crystal; symmetry; system; experiment; theory; remark; result
Rb2KInI2Br2; P2/m; -; -; PBEsol; -; "polycrystalline transverse sound velocity 1.300 km s⁻¹; θ_D^el 125.0 K"
Sr6AuN; C2/m; -; -; r2SCAN+D3(BJ); -; cell volume per atom 38.9 Å3/atom
CsKAsH; No. 156; -; -; LDA; doubtful: it relaxed to a cell whose proportions differ from the given one's by over 8%; cell volume per atom 28.8 Å3/atom
CsSrCO3F; No. 187; -; -; r2SCAN+D3(BJ)-ATM; doubtful; directionally averaged hole effective mass (harmonic mean) 2.153 m0
ordered Sr0.25Ca0.75S; No. 123; -; -; LMBJ; -; directionally averaged hole effective mass (harmonic mean) 0.661 m0
In3Ga2P4Sb; No. 8; [100]–[010] shear strain: +1.5%; -; r²SCAN; -; theoretical energy band gap 0.82 eV
CsICl2; R-3m; -; volume = 35.27 Å³/atom (diffraction); HSE06; -; cell volume per atom 38.0 Å3/atom
LaZrC (lanthanum zirconium carbide); No. 59; -; -; rev-vdW-DF2; -; theoretical energy band gap 0.00 eV
BaSnF6 (barium tin fluoride); No. 225; biaxially strained by +1.6% in the (001) plane; -; PET-MAD-S 1.6 (machine-learned potential); -; lowest ω_opt(Γ) (< 0 if imaginary) 34.55 cm⁻¹
LaAsO3; No. 160; -; -; HSE06; -; theoretical energy band gap 5.34 eV
PbRu2O6 (lead ruthenium oxide); No. 162; -; -; PBEsol+DMFT; -; theoretical energy band gap 0.00 eV
KAlGe (potassium aluminum germanide); No. 187; -; -; LDA; -; theoretical E_g^dir 0.436 eV